| crystal | symmetry | case | method | remark | result | measured |
|---|---|---|---|---|---|---|
| In2GaAlO6 | P-6m2 | - | mTASK | doubtful | hole effective mass mh* harmonically averaged over directions 1.989 m_0 | - |
| francium lead chloride Fr2PbCl4 | I4/mmm | - | r²SCAN | - | hole effective mass mh* harmonically averaged over directions 0.377 m_0 | - |
| intermetallic HfNbCu | P4/nmm | - | r²SCAN | doubtful | orientationally averaged unscreened plasma frequency 5.314 eV; intraband plasma frequency ωp (E ∥ ab) 5.995 eV | - |
| manganese ruthenium antimonide MnRu2Sb | R-3m | - | HSE06 | - | volume 14.9 Å³/atom | - |
| zinc nitride Zn2N | Pnnm | - | HSE06 | - | computed Eg 0.00 eV | - |
| chalcopyrite CdSiP2 | - | P = 1 GPa | PET-OMAD-S (machine-learned potential) | - | directionally averaged lattice thermal conductivity κL at 300 K 10.43 W/m·K; 300 K lattice thermal conductivity (LTC) transverse to the c axis 10.72 W/m·K; c-axis lattice thermal conductivity at 300 K 9.848 W/m·K; mean phonon thermal conductivity κph at 300 K, excluding phonon-isotope scattering 10.73 W/m·K | CdSiP2 (I-42d) at ambient pressure: thermal conductivity 13.6 W/(m K) (295 K); CdSiP2 (chalcopyrite, I-42d) at ambient pressure: thermal conductivity 13.6 W/(m K) (single crystal) |
| intermetallic SrCa3Cu2 | P4mm | - | PET-MAD-S 1.6 (machine-learned potential) | without LO-TO splitting | maximum zone-center phonon frequency (no LO-TO splitting) 179 cm⁻¹ | - |
| CsVOBrCl3 | P1 | - | N12-SX | - | computed Eg 2.20 eV | - |
| intermetallic TiAlAg2 | Cmcm | - | HSE06 | - | volume 16.7 Å³/atom | - |
| intermetallic ZrAgIn | P63/mmc | - | PBEsol | - | electronic density of states near the Fermi level (within about 0.2 eV) 0.726 states/eV per atom; G_VRH 56.29 GPa; Young's modulus E in the Hill approximation 144.4 GPa; Poisson's ratio (Voigt–Reuss–Hill average) 0.283; longitudinal wave velocity of the polycrystalline aggregate 4.601 km/s; polycrystalline shear wave velocity 2.532 km/s | - |
| D022 Ga3Nb | - | -0.8% [001] uniaxial strain | HSE06 | without LO-TO splitting | maximum zone-center phonon frequency (no LO-TO splitting) 249 cm⁻¹ | - |
| rubidium gold fluoride Rb2AuF5 | P4/mmm | - | HSE06 | doubtful | effective mass of electrons 2.13 m_0 | - |
| intermetallic PtPd2Cd | P4/mmm | - | r²SCAN-L | - | volume 16.3 Å³/atom | - |
| Cd2Sr2SiGe | P4mm | - | PET-MAD-S 1.6 (machine-learned potential) | - | volume 25.8 Å³/atom | - |
| rubidium lithium telluride RbLiTe | P-6m2 | - | PBEsol | - | polarization-averaged long-wavelength refractive index 2.084; extraordinary minus ordinary refractive index -0.045 | - |
| Na2KPOS3 | Cm | (001) biaxial strain, ε∥ = +4.5%, ε⊥ = 0 | r²SCAN | - | computed smallest valence-to-conduction band gap at the same k-point 3.635 eV | - |